Calculated properties

With HSE06@PBE, we obtain for the (010) surface of LaLuO3 in P21/m (7.5 Å film) (remark: doubtful: the cells may differ in a second way, such as a distortion that only some of them made, so their differences needn't come from the stated change) a theoretical Eg (direct) of 4.705 eV. Experiment gives bulk LaLuO3 (perovskite, Pnma) an optical gap of 5.6 eV.

Calculations on TlAlPAs in P3m1 with HSE06+D3(BJ) yield a theoretical Eg (direct) of 0.493 eV.

With DFT-r2SCAN, we obtain for the (010) facet of GeSc2SeTe3 in Imm2 (d_slab = 8.7 Å) a theoretical Eg (direct) of 0.802 eV.

Calculations on a (10-10)-oriented slab of InGaAlAs3 (slab thickness of about 7 Å, indexed in the ordered cell, As atoms nearest the surface replaced with Sb) with DFT-PBEsol yield a theoretical Eg (direct) of 0.151 eV.

With DFT (LDA), we obtain for a nanosheet of ordered GaSe0.875S0.125 in Cm (2L) a theoretical Eg (direct) of 1.479 eV.

Calculations on the (10-11) facet of SrZn2Sb2 in P-3m1 (d_slab = 13.8 Å) with DFT-PBEsol yield a theoretical Eg (direct) of 0.435 eV. In the lab, bulk SrZn2Sb2 (P-3m1) shows a band gap of 0.27 eV (polycrystal, thermal gap from the Seebeck maximum).

Calculations on the (11-20) facet of ordered InP0.5As0.5 in R3m (d_slab = 4.3 Å) with DFT-HSE06 yield a theoretical Eg (direct) of 2.365 eV.

With PBE0@PBE, we obtain for layered alpha-LiAlO2 a theoretical Eg (direct) of 9.144 eV.

With DFT-HSE06, we obtain for a sheet of CeZrO2S2 in R3m (1 layer) a theoretical Eg (direct) of 2.295 eV.

With r2SCAN+rVV10, we obtain for the (10-10) facet of beta-Sn3N4 in P6_3/m (d_slab = 7.6 Å) (remark: doubtful: the gap is so narrow that the bands may be crossed or inverted) a theoretical Eg (direct) of 0.478 eV. When bulk Sn3N4 (γ, spinel, Fd-3m) is measured, the band gap is 1.55 eV.

Calculations on the (010) surface of β-TaNO in P21/c (5.1 Å film) with HSE06@PBE yield a theoretical Eg (direct) of 1.807 eV. When bulk TaNO (P21/c) is measured, the smallest direct gap is 2.67 eV (powder, optical).

With HSE06@PBE, we obtain for the (111) facet of cubic Li2S (d_slab = 6.6 Å) a theoretical Eg (direct) of 4.348 eV.

Calculations on a sheet of Zn2PI in R3m (4 layers) with HSE06+D3(BJ) (remark: doubtful: the run may have ended in a false, metastable or unconverged electronic or spin state) yield a theoretical Eg (direct) of 1.717 eV.

With HSE06@PBE, we obtain for the (010) facet of SrSO3 in P2_1/m (d_slab = 10.5 Å) a theoretical Eg (direct) of 5.452 eV.

Calculations on the (110) facet of SnPtS4 in Imma (d_slab = 7.6 Å) with DFT-PBE yield a theoretical Eg (direct) of 0.535 eV.

Calculations on LiBiCl4 in C2/m with PBE+D3 yield a theoretical Eg (direct) of 3.045 eV.